With DFT-PBEsol, we obtain for ordered AlW0.5Mo0.5 (C2/m) (biaxial ε_∥ = -2%, (001) plane) a volume of 14.6 Å³ per atom.
Calculations on Hf2TiS6 (C2/m) (biaxial ε_∥ = +1%, (001) plane) with r2SCAN+D3(BJ) yield a volume of 21.5 Å³ per atom.
With PET-OMAD-S (machine-learned potential), we obtain for Ni2AlAs (Pmn21) (+0.8% biaxial strain in the (001) plane) a volume of 13.1 Å³ per atom.
With PBE+D3(BJ), we obtain for AgAuBr2 (P3m1) (at 1 GPa) a volume of 25.4 Å³ per atom.
With DFT-PBEsol, we obtain for ZrSiO4 (P-3m1) a volume of 22.6 Å³ per atom. In experiments on ZrSiO4 (I41/amd), the volume is 10.94 Å³/atom (diffraction).
With DFT-PBEsol, we obtain for La3RuAl2O9 (P4/mmm) a volume of 11.2 Å³ per atom.
Calculations on MoP (P-6m2) with WC yield a volume of 14.3 Å³ per atom. When it is measured, the volume is 14.35 Å³/atom (diffraction).
With DFT-PBE, we obtain for PtPdSe2S2 (P21/c) (biaxial ε_∥ = +0.8%, (001) plane) (remark: doubtful: it relaxed to a cell whose proportions differ from the given one's by over 8%) a volume of 24.1 Å³ per atom.
With MACE-MPA-0 (machine-learned potential), we obtain for PbZn3Se2Te2 (Pm) a volume of 30.0 Å³ per atom.
With SevenNet-0 (machine-learned potential), we obtain for YSc2Ga3N6 (P3m1) (at 3 GPa) a volume of 11.0 Å³ per atom.
Calculations on SrCoAsO2 (P4/mmm) with PET-OMat-S (machine-learned potential) yield a volume of 15.7 Å³ per atom.
With r2SCAN+D3(BJ), we obtain for ordered Ta1.5Nb0.5O5 (Pm) a volume of 13.8 Å³ per atom.
With PET-OMAD-S (machine-learned potential), we obtain for rhodium (Rh) (Fm-3m) a volume of 13.5 Å³ per atom. Measurements on it find a volume of 13.75 Å³/atom (diffraction).
With GFN1-xTB (tight binding), we obtain for ε-dititanium nitride (P42/mnm) (biaxial ε_∥ = -2.4%, (001) plane) a volume of 12.0 Å³ per atom. Experimentally, unstrained Ti2N (P42/mnm) has a volume of 12.37 Å³/atom (diffraction).
With DFT-PBE, we obtain for cadmium antimonide (CdSb) (Pbca) (biaxial ε_∥ = +0.5%, (001) plane) a volume of 30.5 Å³ per atom. In the lab, unstrained CdSb (Pbca) shows a volume of 28.46 Å³/atom (diffraction).
Calculations on Cu3Au-type Pd3Sn (+1% uniaxial deformation along [111]) with DFT (r2SCAN) yield a volume of 16.2 Å³ per atom. Measurements on unstrained Pd3Sn (Pm-3m) find a volume of 15.71 Å³/atom (diffraction).